DFT results

crystal; space group; system; method; remark; result; observed
Hg5ZnP2BiAs; Amm2; -; r2SCAN+D3(BJ); doubtful; DOS within ~0.2 eV of EF 0.153 states/eV per atom; -
ordered Ta0.5Nb0.5Al3; P4/mmm; -; revTPSS; -; DOS within ~0.2 eV of EF 0.128 states/eV per atom; -
WTaC2; P4/mmm; same cell size and shape as TaNbC2; DFT (PBEsol); -; "DOS within ~0.2 eV of EF 0.427 states/eV per atom; ⟨vF⟩ 7.880 10⁵ m/s"; -
AuAg2Sn; Fm-3m; on the lattice of LiAg2Sn; DFT (PBE); -; "DOS within ~0.2 eV of EF 0.273 states/eV per atom; ⟨vF⟩ 11.40 10⁵ m/s"; -
WVGe2Si2; P4/mmm; (001) biaxial strain, ε∥ = +2%, ε⊥ = 0; DFT (LDA); -; DOS within ~0.2 eV of EF 0.367 states/eV per atom; -
SnInAg2; P4/mmm; -; DFT (PBE); -; "DOS within ~0.2 eV of EF 0.348 states/eV per atom; ⟨vF⟩ 11.28 10⁵ m/s"; -
PbGaAu2Li4; R3m; -; DFT (r2SCAN); -; DOS within ~0.2 eV of EF 0.278 states/eV per atom; -
ordered PtGe0.25Si0.75; Pm; ε_[010] = +0.8%, uniaxial; DFT (PBEsol); -; DOS within ~0.2 eV of EF 0.244 states/eV per atom; -
BiInCuNi2; P3m1; -; DFT (PBEsol); -; DOS within ~0.2 eV of EF 0.360 states/eV per atom; -
ordered IrSe1.5Te0.5; P3m1; -; DFT (LDA); -; DOS within ~0.2 eV of EF 0.710 states/eV per atom; -
PtMoSe4; P-6m2; at 1.5 GPa; DFT (LDA); -; DOS within ~0.2 eV of EF 0.542 states/eV per atom; -
ordered W0.5Mo0.5Pt; Pmm2; -; DFT (PBEsol); -; "DOS within ~0.2 eV of EF 0.700 states/eV per atom; ⟨vF⟩ 3.734 10⁵ m/s"; -
Bh CoPt; P-6m2; -; DFT (PBEsol); -; "DOS within ~0.2 eV of EF 0.993 states/eV per atom; ⟨vF⟩ 3.667 10⁵ m/s; spin polarisation in the vicinity of the Fermi level -64.10 %; largest single-site spin moment (m_max) 1.893 Bohr magnetons"; CoPt (P4/mmm): ordered moment = 1.7 μB (powder, for Co, neutron diffraction)
ZnMnO2; P-6m2; -; DFT (r2SCAN); not the ground state; "DOS within ~0.2 eV of EF 0.104 states/eV per atom; spin polarisation in the vicinity of the Fermi level 82.72 %; largest single-site spin moment (m_max) 4.480 Bohr magnetons"; -
TiTa2ZrSi4; Pmm2; -; DFT (LDA); -; DOS within ~0.2 eV of EF 0.493 states/eV per atom; -
Cr3NbN4; P4/mmm; -; revPBE; -; "DOS within ~0.2 eV of EF 0.401 states/eV per atom; spin polarisation in the vicinity of the Fermi level 24.96 %; largest single-site spin moment (m_max) 2.733 Bohr magnetons"; -
WReS2Se2; P3m1; at 6 GPa; SCAN; -; DOS within ~0.2 eV of EF 0.382 states/eV per atom; -
SbVAs2Cl2; P3m1; -; DFT (LDA); -; "DOS within ~0.2 eV of EF 0.563 states/eV per atom; spin polarisation in the vicinity of the Fermi level -21.25 %; largest single-site spin moment (m_max) 0.537 Bohr magnetons"; -
CoY2SrO5; Immm; (001)-plane biaxial strain: -1.2%; DFT (PBEsol); -; "DOS within ~0.2 eV of EF 0.172 states/eV per atom; spin polarisation in the vicinity of the Fermi level -48.88 %; E_strain 3.604 meV atom⁻¹; average of the two in-plane principal stresses (tension taken as positive) -3.846 GPa"; -
Re2YSiC; Cmcm; ε_[100] = -1.5%, uniaxial; revPBE; -; DOS within ~0.2 eV of EF 0.460 states/eV per atom; -
AgAl; Fd-3m; -; DFT (PBEsol); -; "DOS within ~0.2 eV of EF 0.453 states/eV per atom; ⟨vF⟩ 8.995 10⁵ m/s"; -
GaZnAg2Li4; R3m; -; revTPSS; -; DOS within ~0.2 eV of EF 0.309 states/eV per atom; -
Na; Im-3m; -; TPSS; doubtful: the cell isn't fully relaxed; "DOS within ~0.2 eV of EF 0.479 states/eV per atom; ⟨vF⟩ 10.38 10⁵ m/s"; -
SnNbPb2O6; Pmm2; -; DFT (PBEsol); -; DOS within ~0.2 eV of EF 0.131 states/eV per atom; -